Simulation summary

When NbS₄Se₄W₃ (Pm, No. 6) is calculated with r2SCAN+D3(BJ), the formation enthalpy is -0.9 eV per atom.
When a sheet of S₂V is calculated with revPBE, the spin polarization near the Fermi level is -5.04 % and the average in-plane Young's modulus Y_2D is 80.17 N/m.
When Al₇CuRu₈ (I4/mmm, No. 139) (+1.5% isotropic strain within the (001) plane) is calculated with PET-OMat-S (machine-learned potential), the strain energy is 4.943 meV/atom and the average in-plane normal stress (+ tensile, − compressive) is 3.875 GPa.
We ran DFT (r2SCAN) on alpha-rhombohedral B and found that its cell volume per atom is 7 Å³ per atom. Experiment gives it a volume of 7.32 Å³/atom (diffraction).
When SrHgPBr (Pmm2) is calculated with PBE+D3(BJ) (remark: doubtful), the static k value is 13.
We ran MACE-MPA-0 (machine-learned potential) on As₂CoMn (Pmn2₁, No. 31) (under 16 GPa pressure) and found that its cell volume per atom is 13 Å³ per atom.
When a sheet of MoWS4 is calculated with HSEsol, the E_vac − E_VBM is 6.3 eV.
We ran DFT (PBEsol) on ordered GaAs₀.₇₅P₀.₂₅ (P-43m, No. 215) and found that its cell volume per atom is 22 Å³ per atom.
When Fe₄O₁₁Sr₄ (Cmmm, No. 65) is calculated with DFT (PBEsol), the cell volume per atom is 12 Å³ per atom. In experiments on Fe4O11Sr4 (Cmmm), the volume is 12.17 Å³/atom (diffraction).
When Sc2FeO3S (P-6m2) (spins alternating (10-10) planes) is calculated with DFT (PBE) (remark: doubtful: it includes the strain energy of another functional's geometry), the relative energy vs. the run started from ferromagnetic order is -227.1 meV per Fe atom.
When AlO₆RuSb₂ (C2/m, No. 12) (under 12 GPa pressure) is calculated with revTPSS (remark: doubtful), the largest on-site spin moment is 0.570 μ_B.
We ran DFT (PBE) on B₅Er₃NiP₂ (Cmcm, No. 63) and found that its formation enthalpy is -0.5 eV per atom.
We ran EAM (force field) on Ni (I4/mmm) and found that its cell volume per atom is 11 Å³ per atom. Measurements on Ni (Fm-3m) find a volume of 10.94 Å³/atom (293 K, diffraction).
When a sheet of SSeW (+2% in-plane biaxial strain) is calculated with DFT (PBE) (remark: doubtful), the E_vac − E_CBM is 4.4 eV.
When InMn₃Na₂O₈ (R-3m, No. 166) is calculated with DFT (r2SCAN), the magnetic moment per atom is 0.7 μB/atom.
We ran r2SCAN+rVV10+SOC on CZr (P6₃/mmc, No. 194) and found that its DOS at the Fermi level is 0.150 states/eV per atom.
We ran DFT (PBE) on CuNiSn₂ (P-3m1, No. 164) and found that its formation enthalpy is -0.1 eV per atom.
When HfSiV₂ (Fm-3m, No. 225) (uniaxial strain ∥ [001]: +1%) is calculated with DFT (LDA) (remark: doubtful), the calculated E_gap is 0.0 eV.
When AlAs₄GaIn₂ (Pmm2, No. 25) is calculated with GFN1-xTB (tight binding), the cell volume per atom is 25 Å³ per atom.
When AlGeLa (I4₁md, No. 109) is calculated with optB88-vdW (remark: doubtful: it includes the strain energy of another functional's geometry), the formation enthalpy is -0.7 eV per atom.
When rock-salt BaSe (Fm-3m, No. 225) is calculated with PET-OMat-S (machine-learned potential), the cell volume per atom is 37 Å³ per atom. Experimentally, it has a volume of 35.94 Å³/atom (diffraction).
When O₈TaW₃ (Pmmm, No. 47) is calculated with DFT (PBEsol) (remark: doubtful: it includes the strain energy of another functional's geometry), the formation enthalpy is -2.1 eV per atom.
When Co3Cu3Sn2 (Amm2) is calculated with DFT (PBEsol), the cell volume per atom is 13 Å³ per atom.
We ran DFT (LDA) on LaYN2 (P4/mmm) and found that its cell volume per atom is 16 Å³ per atom.